{"compound": "BiAsSeTe2", "space_group": "R3m", "system": "on the lattice of BiSbSeTe2", "method": "PBE+D3(BJ)", "lowest optical phonon at the zone centre (negative if imaginary) [cm⁻¹]": 38.24}
{"compound": "Ge2ZrHfO6", "space_group": "P4/mmm", "method": "PBE", "energy of formation [eV/atom]": -2.12}
{"compound": "purple gold (Al2Au)", "measured": "volume 18.00 Å³/atom (diffraction)", "method": "PBEsol", "volume [Å³/atom]": 18.1}
{"compound": "Na3ClI2", "space_group": "P-3m1, No. 164", "system": "+3% biaxial strain parallel to (0001)", "method": "LDA", "energy relative to the unstrained cell [meV/atom]": 5.110, "mean in-plane stress, positive in tension [GPa]": 0.974}
{"compound": "ordered InSe0.5S0.5", "space_group": "P-6m2, No. 187", "method": "rev-vdW-DF2", "energy of formation [eV/atom]": -0.57}
{"compound": "Ge2BiSbSe5", "space_group": "R3m", "method": "rev-vdW-DF2", "remark": "doubtful: the gap is so narrow that the bands may be crossed or inverted", "calculated smallest direct gap [eV]": 0.258}
{"compound": "ordered InGa0.5Al0.5O3", "space_group": "Cm, No. 8", "system": "[100]–[010] shear strain: +6.75%", "method": "HSE06@PBE", "calculated band gap [eV]": 2.98}
{"compound": "CaZnGeBi2", "space_group": "P-6m2, No. 187", "method": "LDA", "remark": "doubtful: it includes the strain energy of another functional's geometry", "energy of formation [eV/atom]": -0.11}
{"compound": "CsAu2I3", "space_group": "Cmcm", "method": "PBE", "volume [Å³/atom]": 42.6}
{"compound": "Hf2N2S", "space_group": "P63/mmc, No. 194", "method": "PBE", "mean electron mass [m_e]": 0.44}
{"compound": "barium titanate (BaTiO3)", "space_group": "Amm2, No. 38", "system": "+2.4% biaxial (001) strain at constant perpendicular cell length", "measured": "unstrained BaTiO3 (perovskite, P4mm): band gap 3.22 eV", "method": "PBEsol", "calculated band gap [eV]": 2.20}
{"compound": "IGZO (InGaZnO4)", "space_group": "R3m, No. 160", "system": "under uniaxial strain of +1.5% in the [0001] direction", "method": "PBE", "hole mass (harmonic mean over directions) [m_e]": 1.086}
{"compound": "AuScCl4", "space_group": "C2/m, No. 12", "method": "SevenNet-0 (machine-learned potential)", "remark": "doubtful: it includes the strain energy of another functional's geometry", "energy of formation [eV/atom]": -1.45}
{"compound": "Ba2CaSn3O9", "space_group": "P4/mmm, No. 123", "method": "MACE-MPA-0 (machine-learned potential)", "elastic constant C44 [GPa]": 72.39, "Poisson's ratio (Hill average)": 0.257, "longitudinal speed of sound in a polycrystal [km/s]": 6.243, "transverse speed of sound in a polycrystal [km/s]": 3.572, "elastic Debye temperature [K]": 487.5}
{"compound": "Li2AgHF2", "space_group": "P-3m1, No. 164", "system": "-1.5% biaxial strain parallel to (0001)", "method": "PBEsol", "volume [Å³/atom]": 9.7}
{"compound": "ordered Sn0.125Si0.875", "space_group": "R3, No. 146", "system": "-4.5% biaxial strain parallel to (11-20)", "method": "PBEsol", "lattice constant c [Å]": 5.443, "density [g/cm³]": 3.623, "mean distance to the nearest neighbour [Å]": 2.349, "shortest distance from Si to its first shell of neighbours [Å]": 2.296, "longest distance from Si to its first shell of neighbours [Å]": 2.580, "strain normal to the (11-20) plane [%]": 3.232}